Calculated properties

| Formula | Symmetry | Method | Atomic volume [Å³/atom] | measured |
|---|---|---|---|---|
| Os2 Si3 | P-3m1 | r²SCAN | 14 | Os2 Si3 (P-4c2): volume = 13.75 Å³/atom (diffraction) |